{"formula": "rhombohedral Bi2Se3", "xc": "revTPSS", "lattice constant a [Å]": 4.139, "lattice constant c [Å]": 29.912, "lab value": "a = 4.14, c = 28.701 Å (rhombohedral, 300 K, hexagonal setting, powder XRD)"}
{"formula": "MAX-phase Ti2GaN", "xc": "r2SCANh", "lattice constant a [Å]": 2.985, "lattice constant c [Å]": 13.261, "lab value": "a = 3.003 Å (hexagonal)"}
{"formula": "alpha-MgH2", "sg": "No. 136", "xc": "revTPSS", "lattice constant a [Å]": 4.459, "lattice constant c [Å]": 2.997, "lab value": "a = 4.518, c = 3.023 Å (300 K, synchrotron powder XRD)"}
{"formula": "CaAl4O7 (calcium aluminum oxide)", "sg": "No. 15", "xc": "GGA-PBEsol", "lattice constant a [Å]": 12.891, "lattice constant b [Å]": 8.908, "lattice constant c [Å]": 5.441, "lab value": "a = 12.886, b = 8.883, c = 5.442 Å (295 K, powder X-ray diffraction, on the paper's own axes)"}
{"formula": "NbRh3", "sg": "Pm-3m", "xc": "RPBE", "lattice constant a [Å]": 3.913, "lab value": "a = 3.865 Å (L1_2)"}
{"formula": "LaB6 (lanthanum boride)", "sg": "No. 221", "xc": "GGA-PBEsol", "lattice constant a [Å]": 4.130, "lab value": "a = 4.153 Å (cubic, CsCl type)"}
{"formula": "Pb4Ga4GeS12", "sg": "No. 114", "xc": "vdW-DF3-opt2", "lattice constant a [Å]": 12.746, "lattice constant c [Å]": 6.066, "lab value": "a = 12.673, c = 6.128 Å"}
{"formula": "PdTe2 (palladium telluride)", "sg": "No. 164", "xc": "r2SCAN0", "lattice constant a [Å]": 4.036, "lattice constant c [Å]": 5.265, "lab value": "a = 4.037, c = 5.132 Å (merenskyite)"}